Computed values

When K2TeBr4I2 (space group I4/m) (+3% biaxial strain in the (001) plane) is calculated with r²SCAN, the lattice parameter along the a axis is 7.866 Å, the cell parameter along the c axis is 11.26 Å, the crystal density is 3.714 g/cc, the mean NN distance is 2.943 Å, the distance from bromine to the closest atom in its first coordination shell is 2.729 Å and the longest Br–neighbour distance in the first coordination sphere is 2.729 Å. We ran r²SCAN on HgZnPt2Hf2 (space group C2/m, no. 12) and found that its lattice parameter along the a axis is 8.938 Å, its unit-cell edge length b is 4.412 Å, its cell parameter along the c axis is 5.463 Å, its crystal density is 15.67 g/cc, its mean NN distance is 2.715 Å and its conventional unit cell angle β is 94.51 °. When B4CO4 (space group I-4, no. 82) is calculated with r²SCAN, the lattice parameter along the a axis is 5.707 Å, the cell parameter along the c axis is 3.695 Å, the crystal density is 3.291 g/cc, the mean NN distance is 1.504 Å, the distance from boron to the closest atom in its first coordination shell is 1.497 Å and the longest B–neighbour distance in the first coordination sphere is 1.562 Å. We ran r²SCAN on β-MoB and found that its lattice parameter along the a axis is 3.146 Å, its unit-cell edge length b is 8.497 Å, its cell parameter along the c axis is 3.082 Å, its crystal density is 8.606 g/cc, its mean NN distance is 2.081 Å and its distance from molybdenum to the closest atom in its first coordination shell is 2.317 Å. In experiments on it, a = 3.142, b = 8.496, c = 3.072 Å (on the paper's own axes) and the density is 8.4 g/cm³ (β). We ran r²SCAN on BiInO4 (space group Cmmm, no. 65) and found that its lattice parameter along the a axis is 6.795 Å, its unit-cell edge length b is 7.052 Å, its cell parameter along the c axis is 3.346 Å, its crystal density is 8.032 g/cc, its mean NN distance is 2.102 Å and its distance from oxygen to the closest atom in its first coordination shell is 2.059 Å. We ran GGA-PBEsol on Tm2In (space group P63/mmc) (at 4 GPa) and found that its lattice parameter along the a axis is 5.170 Å, its cell parameter along the c axis is 6.528 Å, its crystal density is 9.950 g/cc, its mean NN distance is 3.078 Å, its distance from indium to the closest atom in its first coordination shell is 2.985 Å and its longest In–neighbour distance in the first coordination sphere is 3.402 Å. In the lab, Tm2In (P63/mmc) at ambient pressure shows a = 5.274, c = 6.621 Å (powder). We ran r²SCAN on Al3InN2P2 (space group P3m1, no. 156) and found that its lattice parameter along the a axis is 3.517 Å, its cell parameter along the c axis is 12.04 Å, its crystal density is 3.678 g/cc and its mean NN distance is 2.106 Å. When Ru4La4Si3Ge (space group I4mm, no. 107) (at p = 1.5 GPa) is calculated with r²SCAN, the lattice parameter along the a axis is 6.017 Å, the cell parameter along the c axis is 14.11 Å, the crystal density is 7.259 g/cc, the mean NN distance is 2.646 Å, the distance from lanthanum to the closest atom in its first coordination shell is 3.065 Å and the longest La–neighbour distance in the first coordination sphere is 3.657 Å. We ran r²SCAN on chalcopyrite ZnGeN2 and found that its lattice parameter along the a axis is 4.552 Å, its cell parameter along the c axis is 8.743 Å, its crystal density is 6.088 g/cc and its mean NN distance is 1.906 Å. When Rh3Nb (space group Pm-3m, no. 221) is calculated with r²SCAN, the lattice parameter along the a axis is 3.866 Å, the crystal density is 11.54 g/cc, the mean NN distance is 2.734 Å, the distance from rhodium to the closest atom in its first coordination shell is 2.734 Å and the longest Rh–neighbour distance in the first coordination sphere is 2.734 Å. Measurements on Rh3Nb (Pm-3m) find a = 3.865 Å (L1_2). We ran r²SCAN on Ta4Nb4MnFe (space group Cmmm) (+2.4% uniaxial strain along [010]) and found that its lattice parameter along the a axis is 4.460 Å, its unit-cell edge length b is 16.63 Å, its cell parameter along the c axis is 4.463 Å, its crystal density is 12.10 g/cc, its mean NN distance is 2.742 Å and its distance from iron to the closest atom in its first coordination shell is 2.698 Å. When AlCo2Si (space group Fm-3m, no. 225) is calculated with r²SCAN, the lattice parameter along the a axis is 5.570 Å, the crystal density is 6.648 g/cc, the mean NN distance is 2.412 Å, the distance from cobalt to the closest atom in its first coordination shell is 2.412 Å and the longest Co–neighbour distance in the first coordination sphere is 2.412 Å.